DFT results

According to revPBE0, monoclinic InAl7N8 in Cm, monoclinic has a calculated largest energy gap near the Fermi level of 5.319 eV and a calculated energy gap between occupied and unoccupied states of 5.319 eV.

At the BEEF-vdW level, a neutral Ti-on-Sc antisite defect (Ti_Sc) (site 3 of 3) in rhombohedral Sc5Ti3N8 in R-3m, rhombohedral (32-atom cell) shows a density of states within about 0.4 eV of the Fermi energy of 0.297 states/eV per atom.

According to PBEsol, the (001) triclinic Mn2CuAs2O8 surface in P-1, triclinic (12.3 Å film) has a net spin moment of 0.69 μB/atom.

According to PBEsol, tetragonal Fe2CuGa3 in P4/mmm, tetragonal has a density of states within about 0.4 eV of the Fermi energy of 0.859 states/eV per atom, a spin polarization near the Fermi level of -33.49 % and a largest atomic spin magnetic moment of 0.431 μB.

In experiments on GeS (Pnma), the electron affinity is 4.11 eV (photoemission ionisation energy minus band gap). According to EV93, a sheet of GeS in P3m1 (2 layers) (remark: doubtful) has a CBM depth below vacuum of 4.47 eV.

At the PBEsol level, tetragonal VCr2Co5 in I4/mmm, tetragonal shows a heat of formation of -0.02 eV per atom.

According to LDA, N replacing O (N_O) (site 6 of 8) in triclinic SnO2 in P1, triclinic (6.25% N) has a total magnetization of the cell of 1 μB.

According to PET-OMat-S (machine-learned potential), tetragonal MoSn5 in I4/mcm, tetragonal (remark: without LO-TO splitting) has a top zone-centre optical mode of 221 cm-1.

At the HSE06 level, trigonal TaNbC in P3m1, trigonal (remark: doubtful: it includes the strain energy of another functional's geometry) shows a heat of formation of -0.73 eV per atom.

At the HSE06 level, Ga replacing Al (Ga_Al) (site 3 of 5) in rhombohedral Mo2PtAl9 in R3, rhombohedral (1 in 36) (remark: doubtful: the cells may differ in a second way, such as a distortion that only some of them made, so their differences needn't come from the stated change) shows a substitutional energy of 0.22 eV.

At the SG4 level, Y replacing Ca (Y_Ca) in tetragonal Ca2MgPd3Sb4 in P-4m2, tetragonal (1 in 8) shows a density of states within about 0.4 eV of the Fermi energy of 0.349 states/eV per atom.

According to mBEEF, the (001) orthorhombic BaMgS2 surface in Pmmn, orthorhombic (9.4 Å film) has a CBM depth below vacuum of 1.79 eV.

According to vdW-DF2, a (110) film of Ti2TaMo3 (about 9 Å thick) has a density of states within about 0.2 eV of the Fermi energy of 0.992 states/eV per atom.

At the N12 level, cubic PuCo2 in Fd-3m, cubic (remark: doubtful) shows a density of states within about 0.4 eV of the Fermi energy of 2.370 states/eV per atom, a spin polarization near the Fermi level of 72.38 % and a largest atomic spin magnetic moment of 4.957 μB.

At the r2SCAN level, Ir substituting for Co (3-fold site) in Co5B2Si in Fmmm (1 in 20) shows a substitutional energy of 0.06 eV.

At the r2SCAN level, tetragonal Co3Pt2Ni3 in P-4m2, tetragonal shows a density of states within about 0.4 eV of the Fermi energy of 0.842 states/eV per atom, a spin polarization near the Fermi level of -67.34 % and a largest atomic spin magnetic moment of 2.084 μB.

At the optB88-vdW level, the (100) orthorhombic Sr2Pd2Al surface in Fdd2, orthorhombic (5.1 Å film) (remark: doubtful: it includes the strain energy of another functional's geometry) shows a surface energy γ of 0.93 J/m².

At the N12 level, the (10-10) hexagonal BaMg2 surface in P63/mmc, hexagonal (17.0 Å film) shows a density of states within about 0.2 eV of the Fermi energy of 0.907 states/eV per atom.

According to rev-vdW-DF2, an ultrathin sheet of rhombohedral BaPbI in R-3m, rhombohedral (1 layer) has a cleavage energy of 0.16 J/m².

At the PET-MAD-S 1.6 (machine-learned potential) level, Al replacing Sn (Al_Sn) (6-fold site) in rhombohedral Sn4SbP2 in R-3m, rhombohedral (1 in 16) shows a substitutional energy of -0.13 eV.

At the HSE06 level, the (010) surface of Bi3AsSe3 in P21/m (10.5 Å film) shows a calculated direct gap Eg,dir of 0.620 eV.

At the PBEsol level, Lu replacing Y (Lu_Y) in hexagonal Y3Ge5 in P-62c, hexagonal (1 in 12) shows a substitutional energy of 0.37 eV.

According to HSE06, the (010) triclinic Cd3Hg2STe4 surface in P1, triclinic (4.5 Å film) has a calculated direct gap Eg,dir of 2.445 eV.

According to PBEsol, Fe3CoPdNi3 in Pmm2 has a density of states within about 0.4 eV of the Fermi energy of 0.914 states/eV per atom, a spin polarization near the Fermi level of -45.37 % and a largest atomic spin magnetic moment of 2.852 μB.

At the HSE06 level, neutral N in an interstitial position (N_i) in orthorhombic CaF2 (48-atom cell) shows a largest displacement magnitude among host-lattice atoms of 0.861 Å.

According to PBEsol, K replacing Zr (K_Zr) in reidite (ZrSiO4) in I41/a, tetragonal (1 in 4) has a substitutional energy of 12.57 eV.

At the HSE06 level, a (100) film of LaNiCuSi2 (about 8 Å thick (on the ordered crystal's own axes), with Zn for the outermost Cu) shows a work function of 4.02 eV.

At the HISS level, the (110) tetragonal Pt2Ni3Al5 surface in P4/mmm, tetragonal (8.3 Å film) (remark: doubtful: it includes the strain energy of another functional's geometry) shows a surface energy γ of 1.52 J/m².

According to PBEsol, monoclinic Pt2AuAg8 in C2/m, monoclinic has a bulk elastic modulus of 147 GPa.

At the PET-MAD-S 1.6 (machine-learned potential) level, rhombohedral MgZr2N in R3m, rhombohedral shows a mean atomic volume of 18.1 Å³ per atom.

At the r²SCAN+rVV10 level, a neutral Cl-site vacancy (V_Cl) (site 2 of 3) in monoclinic TaCl4 in C2/m, monoclinic (40-atom cell) shows a total magnetization of the cell of 1 μB and a largest atomic spin magnetic moment of 0.122 μB.

At the r2SCAN level, orthorhombic Ca8Zn6CdIn in Cmmm, orthorhombic shows a density of states within about 0.4 eV of the Fermi energy of 0.604 states/eV per atom and an alloy formation enthalpy from the I4/mmm parent compounds Ca4Zn3In and Ca4Zn3Cd of 0.368 meV/atom.